First-principles data

crystal, functional, average volume per atom [Å³/atom], expt.
rock-salt TiN, r2SCAN meta-GGA, 9, volume = 9.49 Å³/atom (diffraction)